| Crystal | Symmetry | Case | Functional | Remark | Work function [eV] | measured |
|---|---|---|---|---|---|---|
| hexagonal Sc₂Ni₃Zn(101̄0) surface | P6₃/mmc, #194 | 4.3 Å film | GGA-PBEsol | - | 3.57 | - |
| Co3Al4 | R3m | (11-20) surface, 4.1 Å film | HISS | doubtful | 4.30 | - |
| tetragonal HfVAu₄(101) surface | P4/mmm, #123 | 12.8 Å film | DFT-LDA | - | 4.78 | - |
| monoclinic Fe₅Pt₄Pd(110) surface | P2/m, #10 | 9.2 Å film | HSE06 hybrid DFT | - | 4.56 | - |
| monoclinic NiAl₂(100) surface | C2/m, #12 | 6.4 Å film | r2SCAN meta-GGA | - | 4.58 | - |
| cubic ScRhPtZn(110) surface | F4̄3m, #216 | 6.6 Å film | r2SCAN meta-GGA | - | 4.20 | - |
| Cu4Al3 | R3m | (11-20) surface, 5.4 Å film | HISS | - | 4.22 | - |
| trigonal PtCu₂Al₂(112̄0) surface | P3m1, #156 | 8.1 Å film | GGA-PBEsol | - | 4.76 | - |
| orthorhombic AgIn₅(010) surface | Cmmm, #65 | 19.6 Å film | DFT-LDA | - | 4.30 | - |
| tetragonal YHfCu₄(101) surface | P4/mmm, #123 | 9.3 Å film | SG4 | - | 4.15 | - |
| Li2UN2 | P-3m1 | (11-20) surface, 5.2 Å film | PBEsol+D4 | - | 3.01 | - |
| Y2C electride | R-3m | (10-11) surface, 15.2 Å film | optB86b-vdW | - | 2.98 | Y2C (R-3m): work function 2.9 eV (polycrystal, photoelectron spectroscopy) |
| orthorhombic Mo₂C(110) surface | Pnnm, #58 | 10.4 Å film | HSE06 hybrid DFT | - | 3.82 | Mo2C (phase not stated): work function 4.74 eV |
| Hf₄O | - | (010)-oriented film, about 14 Å thick, with Ti for the outermost Hf | GGA-PBEsol | - | 3.41 | - |
| Ta₃TiC₄ | - | (112̄0)-oriented film, about 8 Å thick ({110} on the underlying cubic axes), with Nb for the outermost Ta | GGA-PBEsol | - | 3.85 | - |
| trigonal HfTi₃As₂P₂(112̄0) surface | P3m1, #156 | 7.1 Å film | GGA-PBEsol | - | 4.28 | - |